Calculated properties

With r²SCAN+SOC, we obtain for F6MnZn (P-31c) a spin magnetization μ₀M of 0.38 T. In experiments on F6MnZn (phase not stated), the saturation moment per atom is 0.359 μB (4.2 K).
With r²SCAN+SOC, we obtain for B2Eu2MgO6 (C2/m) a spin magnetization μ₀M of 1.32 T.
Calculations on B2Fe3Ni (Fmm2) with r²SCAN+SOC yield a spin magnetization μ₀M of 1.59 T.
With r²SCAN+SOC, we obtain for fcc Fe (Fm-3m) a spin magnetization μ₀M of 2.67 T. Experiment gives Fe (fcc, Fm-3m) a saturation moment per atom of 2.5 μB (film, metastable fcc, epitaxial, high-spin, lattice constant 3.65 A).
Calculations on ZrFe4Al8 (I4/mmm) with r²SCAN+SOC yield a spin magnetization μ₀M of 0.41 T.
With r²SCAN+SOC, we obtain for FePd (P4/nmm) a spin magnetization μ₀M of 1.45 T. Experimentally, FePd (L1_0, P4/mmm) has a saturation magnetisation of 1.382 T (298 K).
With r²SCAN+SOC, we obtain for CoRhSnZr (F-43m) a spin magnetization μ₀M of 0.35 T.
Calculations on Co3Sc2Si (R-3m) with r²SCAN+SOC yield a spin magnetization μ₀M of 0.38 T.
Calculations on Cs2F5OW (I4mm) with r²SCAN+SOC yield a spin magnetization μ₀M of 0.06 T.
Calculations on GeMnZr (P4/nmm) with r²SCAN+SOC yield a spin magnetization μ₀M of 0.78 T.
With r²SCAN+SOC, we obtain for MnNi9Si2 (P4/mmm) a spin magnetization μ₀M of 0.61 T.
Calculations on AsCoMn (Pnma) with r²SCAN+SOC yield a spin magnetization μ₀M of 0.90 T.
With r²SCAN+SOC, we obtain for F5O2Zr (Cmmm) a spin magnetization μ₀M of 0.10 T.
Calculations on FeGe4Mn3Y2 (P-4m2) with r²SCAN+SOC yield a spin magnetization μ₀M of 0.38 T.
With r²SCAN+SOC, we obtain for C15 Fe2Lu a spin magnetization μ₀M of 0.92 T. In experiments on it, the saturation moment per atom is 0.99 μB (4.2 K, saturation magnetization).
With r²SCAN+SOC, we obtain for Fe2Ge2La3N3 (I4/mmm) a spin magnetization μ₀M of 0.30 T.
Calculations on Rh2FeGa (Fm-3m) with r²SCAN+SOC yield a spin magnetization μ₀M of 0.97 T.
With r²SCAN+SOC, we obtain for CrGaMnTa (F-43m) a spin magnetization μ₀M of 0.64 T.
With r²SCAN+SOC, we obtain for eta-CCo6Mo6 a spin magnetization μ₀M of 0.69 T.
With r²SCAN+SOC, we obtain for MnNiPtCu (F-43m) a spin magnetization μ₀M of 1.05 T.
Calculations on CCo6Mn2 (Fm-3m) with r²SCAN+SOC yield a spin magnetization μ₀M of 1.72 T.
With r²SCAN+SOC, we obtain for V3Mn2Al (P4mm) a spin magnetization μ₀M of 0.38 T.
With r²SCAN+SOC, we obtain for HfMnRuTi (F-43m) a spin magnetization μ₀M of 0.13 T.
With r²SCAN+SOC, we obtain for At6Cs2GdNa (Fm-3m) a spin magnetization μ₀M of 0.17 T.
With r²SCAN+SOC, we obtain for FeRuRhSi (F-43m) a spin magnetization μ₀M of 1.04 T.
Calculations on CuCo5Te8 (F-43m) with r²SCAN+SOC yield a spin magnetization μ₀M of 0.07 T.
Calculations on MnNi9Zn2 (P4/mmm) with r²SCAN+SOC yield a spin magnetization μ₀M of 0.69 T.
Calculations on Co4Ti5V (P4/mmm) with r²SCAN+SOC yield a spin magnetization μ₀M of 0.11 T.
Calculations on Heusler Co2GeMn with r²SCAN+SOC yield a spin magnetization μ₀M of 1.27 T. As measured, it has a saturation magnetisation of 1.307 T (bulk).
With r²SCAN+SOC, we obtain for Ba3GdInS6 (R-3c) a spin magnetization μ₀M of 0.28 T.
Calculations on Ag3MnSe4Tl (P-43m) with r²SCAN+SOC yield a spin magnetization μ₀M of 0.14 T.
With r²SCAN+SOC, we obtain for BCr2Pt6 (Fm-3m) a spin magnetization μ₀M of 0.66 T.